{"compound": "W2RuNi", "space_group": "I4/mmm", "method": "HSE06", "density of states N(E) averaged over approximately EF ± 0.2 eV [states/eV per atom]": 0.343, "average Fermi velocity [10⁵ m/s]": 8.452}
{"compound": "Hf5MnRh4(101)", "space_group": "P4/mmm", "system": "9.4-Å-thick slab", "method": "PBEsol", "γ_surf [J/m^2]": 2.6}
{"compound": "Ba2Zn(110)", "space_group": "I4/mmm", "system": "5.7-Å-thick slab", "method": "PBEsol", "density of states N(E) averaged over approximately EF ± 0.2 eV [states/eV per atom]": 1.244}
{"compound": "Au2AgIn(100)", "space_group": "I-4m2", "system": "10.2-Å-thick slab", "method": "r²SCAN", "mean distance to the closest neighbouring atom [Å]": 2.870, "separation of the film's two opposite outermost atomic planes [Å]": 8.648, "shortest interatomic contact [Å]": 2.811}
{"compound": "MnFe2Ni(11-20)", "space_group": "R-3m", "system": "3.6-Å-thick slab", "method": "r²SCAN", "remark": "doubtful", "work function Φ [eV]": 3.8}
{"compound": "TiNb2Zn6", "space_group": "P6/mmm", "method": "PET-OMat-S (machine-learned potential)", "remark": "without LO-TO splitting", "highest phonon wavenumber at q = 0 (without LO–TO splitting) [1/cm]": 257}
{"compound": "TiIr3", "space_group": "P63/mmc", "system": "vanadium atom occupying a titanium lattice site, 1 of 6 replaced", "method": "HSE06", "substitutional energy [eV]": 0.8}
{"compound": "CoPtZn2", "space_group": "P4/mmm", "method": "r²SCAN", "density of states N(E) averaged over approximately EF ± 0.4 eV [states/eV per atom]": 0.293, "spin polarization ratio near the Fermi energy [%]": -16.45, "maximum local spin moment [μ_B]": 1.690}
{"compound": "In7GaS8", "space_group": "Cm", "method": "rev-vdW-DF2", "effective mass of electrons [m_e]": 0.13}
{"compound": "RuAl8", "system": "(100) film, about 13 Å thick ({110} on the underlying cubic axes), with Co for the outermost Al", "method": "PBEsol", "calculated band gap Eg [eV]": 0.0}
{"compound": "CrIrGa2", "space_group": "Fm-3m", "method": "PET-OMat-S (machine-learned potential)", "atomic volume [Å3/atom]": 14}
{"compound": "Ti6PtIn", "space_group": "Pm-3", "system": "neutral carbon at an interstitial site (C(i)), periodic cell with 32 atoms", "method": "r2SCAN+D3(BJ)-ATM", "density of states N(E) averaged over approximately EF ± 0.4 eV [states/eV per atom]": 1.022}
{"compound": "HfPd9Zn2", "space_group": "P4/mmm", "system": "platinum atom occupying a palladium lattice site (PtPd) (site 2 of 4), 1 of 36 replaced", "method": "HSE06", "remark": "doubtful: it includes the strain energy of another functional's geometry", "substitutional energy [eV]": 0.0}
{"compound": "Mg4Bi3", "space_group": "I-43d", "system": "neutral bismuth self-interstitial (Bi(i)), periodic cell with 28 atoms", "method": "r²SCAN", "density of states N(E) averaged over approximately EF ± 0.4 eV [states/eV per atom]": 0.335}
{"compound": "BaNbO3", "space_group": "P63/mmc", "system": "antimony atom occupying a niobium lattice site (SbNb), 1 of 8 replaced", "method": "r²SCAN", "a [Å]": 5.969, "c [Å]": 9.947, "average of the 6 shortest interatomic distances from the doping site [Å]": 2.450, "atomic volume change ΔΩ/Ω0 [%]": 5.428}
{"compound": "La2Pd3InSn4", "space_group": "P-4m2", "system": "neutral vacant palladium site (VPd) (5-fold site), 30-atom simulation cell, with respect to the elemental phases", "method": "r²SCAN", "energy of formation [eV]": 1.5}
{"compound": "Zr2Pd3NiAl2", "space_group": "P3m1", "method": "r2SCAN+rVV10", "atomic volume [Å3/atom]": 16}
{"compound": "AuCuZn2(100)", "space_group": "Pmmn", "system": "11.0-Å-thick slab", "method": "MVS", "density of states N(E) averaged over approximately EF ± 0.2 eV [states/eV per atom]": 0.312}
{"compound": "Mg2FeGa3", "space_group": "P63/mmc", "method": "PBEsol+DMFT", "highest long-lived on-site d-electron moment in the paramagnetic (PM) phase [μ_B]": 0.930, "instantaneous d-shell moment (maximum over sites) [μ_B]": 1.941}
{"compound": "La2Zn2In(100)", "space_group": "P4/mbm", "system": "7.2-Å-thick slab", "method": "HSE06", "calculated band gap Eg [eV]": 0.0}
{"compound": "Ag4SnSe5", "space_group": "I4/m", "system": "(001) surface, 10.9 Å film", "method": "HSE06", "density of states N(E) averaged over approximately EF ± 0.2 eV [states/eV per atom]": 0.351}
{"compound": "EuZnSbF", "system": "(100) film, about 8 Å thick, with Bi for the outermost Sb", "method": "PBEsol", "spin polarization ratio near the Fermi energy [%]": 89.24, "maximum local spin moment [μ_B]": 6.728}
{"compound": "Al6As5Sb", "space_group": "C222", "system": "neutral vacant aluminum site (VAl) (next to 4 As), 24-atom simulation cell, with respect to the elemental phases", "method": "GAM", "remark": "doubtful: it includes the strain energy of another functional's geometry", "energy of formation [eV]": 2.0}
{"compound": "Ca3TeO6", "space_group": "P21/c", "system": "Ag substituting for Ca (6-fold site), 1 in 12", "method": "r²SCAN", "net spin magnetic moment per cell [μ_B]": 1, "maximum local spin moment [μ_B]": 0.447}
{"compound": "K2NaInI4", "space_group": "P2/m", "method": "TPSS", "heat of formation [eV per atom]": -1.3}
{"compound": "MnFe3PtNi3", "space_group": "Imm2", "method": "AM05", "density of states N(E) averaged over approximately EF ± 0.4 eV [states/eV per atom]": 1.104, "spin polarization ratio near the Fermi energy [%]": -0.85, "maximum local spin moment [μ_B]": 2.644}
{"compound": "Ge8S3Se5", "space_group": "P1", "system": "neutral antisite sulfur on the selenium sublattice (SSe) (site 3 of 4), periodic cell with 32 atoms", "method": "rVV10", "calculated widest band gap in the vicinity of the Fermi level [eV]": 1.101, "calculated electronic gap between occupied and empty levels [eV]": 1.101}
{"compound": "NaCl-type PuSb(001)", "system": "6.2-Å-thick slab", "method": "WC", "remark": "doubtful: it includes the strain energy of another functional's geometry", "γ_surf [J/m^2]": 0.7}
{"compound": "CoCuAl", "space_group": "P21/m", "system": "neutral antisite copper on the cobalt sublattice (CuCo), 24-atom simulation cell, with respect to the elemental phases", "method": "LDA", "remark": "doubtful: it includes the strain energy of another functional's geometry", "energy of formation [eV]": -0.2}
{"compound": "WAlSe4", "space_group": "C2/m", "method": "PBEsol", "Hill-averaged shear modulus GH [GPa]": 38.07, "Young's modulus E in the Hill approximation [GPa]": 95.43, "polycrystalline Poisson's ratio ν (Hill average)": 0.253, "polycrystalline longitudinal elastic wave velocity vl [km/s]": 4.047, "S-wave velocity of the polycrystalline material [km/s]": 2.326, "ΘD (elastic) [K]": 280.1}
{"compound": "zircon-type ScVO4", "system": "yttrium atom occupying a scandium lattice site (Y(Sc)), 1 of 6 replaced", "measured": "undoped ScVO4 (I41/amd): optical gap 3.49 eV (77 K, lowest band of the luminescence excitation spectrum)", "method": "PBE0", "calculated widest band gap in the vicinity of the Fermi level [eV]": 4.968, "calculated electronic gap between occupied and empty levels [eV]": 4.968}
{"compound": "Na3InP2", "space_group": "P21/c", "system": "germanium atom occupying an indium lattice site (GeIn) (site 1 of 2), 1 of 8 replaced", "method": "LDA", "remark": "doubtful: it includes the strain energy of another functional's geometry", "substitutional energy [eV]": 0.8}